Calculated properties

| Crystal | Symmetry | Case | measured | Method | Remark | Result |
|---|---|---|---|---|---|---|
| rhombohedral B₄NP₂As | R3m | - | - | GGA-PBEsol | - | bulk modulus B0 177 GPa |
| monoclinic Sn₂HfGeN₄ | Cm | uniaxial [010] strain of +3% | - | PET-MAD-S 1.6+D3(BJ) (machine-learned potential) | - | strain energy per atom 7.617 meV/atom; uniaxial tensile stress (negative in compression) 5.305 GPa |
| monoclinic PbCd₂ZnSe₄ | Pm | +2.4% biaxial (001) strain at constant perpendicular cell length | - | SevenNet-0 (machine-learned potential) | without LO-TO splitting | highest Γ-point phonon frequency 165 cm-1 |
| Zr4RhCu | Cmmm | - | - | r²SCAN | - | near-Fermi-level density of states (DOS, window half-width ≈ 0.2 eV) 0.540 states/eV per atom |
| trigonal InGa₃N₃As | P3m1 | - | - | HSE | - | atomic volume 15 Å³/atom |
| hexagonal K₂AgAuTe₂ | P6̄m2 | - | - | DFT-LDA | - | near-Fermi-level density of states (DOS, window half-width ≈ 0.2 eV) 0.033 states/eV per atom |
| tetragonal HfTiSi₂S₈ | I4̄m2 | uniaxial [100] strain of -0.75% | - | PET-MAD-S 1.6 (machine-learned potential) | - | atomic volume 20 Å³/atom |
| trigonal SrAg₂Se₂ | P3̄m1 | - | - | N12 | - | Debye temperature from elastic constants 208.4 K |
| tetragonal Ga₂At₃ | I4₁/amd | under biaxial strain of +0.75% in the (110) plane | - | GGA-PBEsol | - | calculated bandgap 0.0 eV |
| rock-salt SrO | Fm-3m | - | static permittivity = 13.3 (273 K, at 2 MHz) | r2SCAN+D3(BJ)-ATM | - | εs 16 |
| tetragonal Mg₂NbPd₃ | P4/mmm | under biaxial strain of +2% in the (100) plane | - | r²SCAN | - | lowest optical phonon frequency at Γ (imaginary shown as negative) 77.67 cm-1 |
| tetragonal Nb₂MoPd | P4/mmm | - | - | HSE | - | near-Fermi-level density of states (DOS, window half-width ≈ 0.2 eV) 0.707 states/eV per atom; mean Fermi speed 4.858 10⁵ m/s; Hill-averaged shear modulus GH 59.97 GPa; isotropic Young's modulus in the Voigt–Reuss–Hill (VRH) scheme 164.4 GPa; second-order elastic constant C11 331.5 GPa; second-order elastic constant C12 169.9 GPa |
| ZnIn4As4Se | R3m | - | - | GGA-PBEsol | - | second-order elastic constant C44 22.66 GPa; isotropic Poisson ratio (VRH) 0.301; longitudinal acoustic velocity (polycrystalline average) 4.038 km s⁻¹; transverse elastic wave velocity in the polycrystal 2.155 km s⁻¹; Debye temperature from elastic constants 238.4 K |
| tetragonal BaMgGa₃ | I4̄m2 | - | - | HSE | - | atomic volume 24 Å³/atom |
| Al2NP | P3m1 | - | - | r²SCAN | - | calculated bandgap 0.2 eV |
| trigonal CdZn₇S₇Se | P3m1 | - | - | GGA-PBEsol | - | second-order elastic constant C13 44.91 GPa; second-order elastic constant C33 139.6 GPa; second-order elastic constant C44 25.08 GPa; isotropic Poisson ratio (VRH) 0.319; longitudinal acoustic velocity (polycrystalline average) 5.038 km s⁻¹; transverse elastic wave velocity in the polycrystal 2.600 km s⁻¹ |
| orthorhombic Y₂Rh₂Sb | Immm | - | - | HISS+SOC | - | calculated bandgap 0.0 eV |
| BaCu2O2 | I41/amd | - | - | MACE-MPA-0 (machine-learned potential) | without LO-TO splitting | highest Γ-point phonon frequency 564 cm-1 |
| Zr3Se2SH3Cl3 | Cm | - | - | MVS | doubtful | hole eff. mass (directional harmonic avg.) 0.767 m0 |
| rhombohedral elemental selenium | R3̄ | at 2 GPa | Se (P3221) at ambient pressure: smallest direct gap = 1.95 eV (at an unstated temperature) | r2SCAN+D3(BJ) | - | calculated Eg^dir 1.461 eV |
| TiCrNiAl | F-43m | +1.2% uniaxial strain along [001] | - | HSE | - | calculated bandgap 0.2 eV |
| tetragonal Cs₂TlVSe₄ | I4̄2m | uniaxial [110] strain of -0.75% | - | r2SCANh | - | calculated bandgap 2.5 eV |
| monoclinic Pb₃SnSe₄ | C2/m | - | - | GGA-PBEsol | - | lowest optical phonon frequency at Γ (imaginary shown as negative) 44.82 cm-1 |
| hexagonal Al₂O₃ (aluminum(III) oxide) | P6₃/mmc | - | Al2O3 (phase not stated): band gap = 8.7 eV | SCAN+rVV10 | - | calculated bandgap 5.2 eV |
| Mg6RuIn2 | P-62m | - | - | MACE-MPA-0 (machine-learned potential) | - | Hill-averaged shear modulus GH 20.47 GPa; isotropic Young's modulus in the Voigt–Reuss–Hill (VRH) scheme 53.32 GPa; second-order elastic constant C11 91.99 GPa; second-order elastic constant C12 35.22 GPa; second-order elastic constant C13 26.93 GPa; second-order elastic constant C33 56.95 GPa |
| rock salt titanium(III) nitride | Fm3̄m | under biaxial strain of -2.4% in the (111) plane | unstrained TiN (Fm-3m): volume = 9.51 Å³/atom (diffraction) | HSE | - | atomic volume 9 Å³/atom |
| tetragonal CsLiMgS₂ | I4̄m2 | - | - | GGA-PBEsol | - | Debye temperature from elastic constants 272.9 K |
| trigonal Ge₅Si₇ | P3m1 | - | - | DFT-LDA | - | calculated Eg^dir 0.998 eV |
| InGa3As3N | Pm | +3.6% uniaxial strain along [001], other dimensions held | - | HSE | - | strain energy per atom 12.03 meV/atom; uniaxial tensile stress (negative in compression) 4.956 GPa |
| tetragonal WGe₂ (tungsten digermanide) | I4/mmm | uniaxial [100] strain of +1.5% | - | BEEF-vdW | without LO-TO splitting | highest Γ-point phonon frequency 260 cm-1 |
| Co4Ni4AsP3 | I4mm | at 5 GPa | - | PBEsol+DMFT | - | calculated bandgap 0.0 eV |
| rock salt aluminium nitride | - | +1.2% shear, axes [110] and [001] | unstrained AlN (P63mc): refractive index = 2.15 (infrared) | HSE06+BSE | - | refractive index n at 589 nm with electron-hole interaction 2.385 |